Computed values

| crystal | symmetry | case | method | remark | computed energy gap [eV] | expt. |
|---|---|---|---|---|---|---|
| Ba2SiSe2S2 | P21/m | - | revM11 | - | 8.09 | - |
| B3 C3 Si4 Ti10 | P2/m, No. 10 | - | HSE06 | - | 0.00 | - |
| Au1 Cu1 Hf1 In1 | F-43m, No. 216 | (110) slab, 6.9 Å thick film | mTASK | - | 0.00 | - |
| Ag1 Au1 Co1 Sn2 | P3m1, No. 156 | (11-20) slab, 8.7 Å thick film | HSE03 | - | 0.00 | - |
| Co1 Cu3 Ni4 | P3m1, No. 156 | (11-20) slab, 3.7 Å thick film | HSE06 | - | 0.00 | - |
| Co4 Fe5 Ni1 | P4/m, No. 83 | (101) slab, 10.3 Å thick film | HSEsol | - | 0.00 | - |
| Au4 Pt1 | I4/m, No. 87 | - | HSE06 | - | 0.00 | - |
| Cd2 Eu1 Sb2 | P-3m1, No. 164 | (10-11) slab, 10.7 Å thick film | r2SCAN | doubtful: so small a gap may close between the k-points | 0.09 | bulk Cd2 Eu1 Sb2 (P-3m1): band gap = 0.52 eV (4 K, infrared transmission edge) |
| Al1 Li2 Pt1 | F-43m, No. 216 | (110) slab, 8.5 Å thick film | HSE06 | - | 0.00 | - |
| Ba1 O3 Si1 | R-3m, No. 166 | - | GW (G0W0 from r2SCAN) | - | 5.87 | - |
| Al1 As1 B2 P2 | - | (100)-oriented film, around 9 Å in thickness, indices relative to the ordered structure's axes, outermost As exchanged for Sb | PBEsol | - | 0.00 | - |
| Ni2 P3 V4 | - | (010)-oriented film, t_film ≈ 10 Å, surface ∥ parent {10-10}_hex | r2SCAN | - | 0.00 | - |
| Al1 Ge1 Pr1 | I41md, No. 109 | - | HSE06 | - | 0.00 | - |
| As1 O4 Pd1 | I41md, No. 109 | - | HSE06 | - | 0.00 | - |
| Ge3 Rh1 Sr1 | I4mm, No. 107 | (100) slab, 8.8 Å thick film | HSE06 | - | 0.00 | - |
| Ba1 Bi2 Ca1 Hg1 | Cmc21, No. 36 | (010) slab, 9.3 Å thick film | HISS+SOC | - | 0.19 | - |
| Cu1 Ni5 | P-6m2, No. 187 | (11-20) slab, 7.4 Å thick film | HSE06 | - | 0.00 | - |
| Pt3 Ti2 Zn1 | C2/m, No. 12 | (100) slab, 8.2 Å thick film | r2SCAN | - | 0.00 | - |
| ordered BaS0.2Se0.8 | Immm, No. 71 | (100) slab, 6.9 Å thick film | HSE06 | - | 1.90 | - |
| Ga1 Rh1 V2 | I4/mmm, No. 139 | (100) slab, 6.2 Å thick film | HSEsol | - | 0.00 | - |
| Mn2 O6 Zn1 | P-31m, No. 162 | (10-10) slab, 12.4 Å thick film | HSE06 | - | 0.00 | - |
| Ag1 Bi1 Sr1 | R-3m, No. 166 | - | HSE06 | - | 0.00 | - |
| N2 S1 Ti2 | Cmc21, No. 36 | - | HSE06 | - | 2.17 | - |
| Ag1 Cu1 La2 | P4/mmm, No. 123 | (110) slab, 10.5 Å thick film | HSE06 | - | 0.00 | - |